compound	symmetry	system	theory	remark	result	experiment
rhombohedral BaGa₂B₂O₇	No. 155	-	TM	-	calculated E_gap 3.9 eV	-
Heusler TiCo2Sn	Fm-3m	+3% biaxial strain in the (110) plane, other dimensions held	rSCAN	-	D(E) averaged from about 0.2 eV below to about 0.2 eV above EF 0.224 states/eV per atom; mean magnitude of the group velocity on the Fermi surface 4.326 10⁵ m/s; near-EF spin polarization 97.70 %; largest atomic spin magnetic moment 1.254 μ_B	unstrained TiCo2Sn (Fm-3m): ordered moment = 1.03 μB (for Co, Moment per Co)
defect chalcopyrite CdAl₂S₄	-	-	PET-MAD-S 1.6 (machine-learned potential)	-	average volume per atom 23 Å³/atom	volume = 22.82 Å³/atom (diffraction)
monoclinic benzene (C₆H₆)	-	pressure: 1 GPa	HSE06+D3	-	longest C–neighbour distance in the first coordination sphere 1.083 Å	-
tetragonal NbP	No. 109	-	rev-vdW-DF2	-	C44 104.7 GPa; Voigt-Reuss-Hill Poisson ratio ν_VRH 0.257; longitudinal sound speed in the polycrystalline material 7.239 km s⁻¹; transverse acoustic velocity vT in polycrystalline form 4.139 km s⁻¹; Debye temperature derived from elastic moduli 542.2 K	C44 = 109 GPa (tetragonal non-centrosymmetric, single crystal, 77 K, ultrasound pulse-echo)
LiSc2Ni	P4/mmm	on the lattice of MgSc2Ni	PBEsol+DMFT	-	calculated E_gap 0.0 eV	-
trigonal Cd₃Zn₃Se₅Te	No. 156	(0001)-plane biaxial strain: +1.6%	LDA+U	-	harmonic mean of the directional hole effective masses 0.237 m₀; E(ε) − E(0) 3.636 meV per atom; average in-plane stress (tensile positive) 1.565 GPa	-
orthorhombic BaSr₃SeTe₃	No. 38	(010)-plane biaxial strain: +1%	DFT (LDA)	doubtful	me* 0.32 m₀	-
orthorhombic In₅PAs₄	No. 44	+2.25% (100) biaxial strain, out-of-plane dimension fixed	DFT (r2SCAN)	-	calculated E_gap 0.0 eV	-
tetragonal NaCd₂InS₄	No. 121	-	PET-MAD-S 1.6+D3(BJ) (machine-learned potential)	-	C44 18.52 GPa; Voigt-Reuss-Hill Poisson ratio ν_VRH 0.397; longitudinal sound speed in the polycrystalline material 4.040 km s⁻¹; transverse acoustic velocity vT in polycrystalline form 1.667 km s⁻¹; Debye temperature derived from elastic moduli 190.9 K	-
rhombohedral CsLaS₂	No. 166	(112̄0)-plane biaxial strain: +1.6%	DFT (PBEsol)	without LO-TO splitting	top zone-centre optical mode 235 cm-1	-
tetragonal FeCo₂Ni	No. 119	(001)-plane biaxial strain: -0.8%	DFT (LDA)	-	average volume per atom 10 Å³/atom	-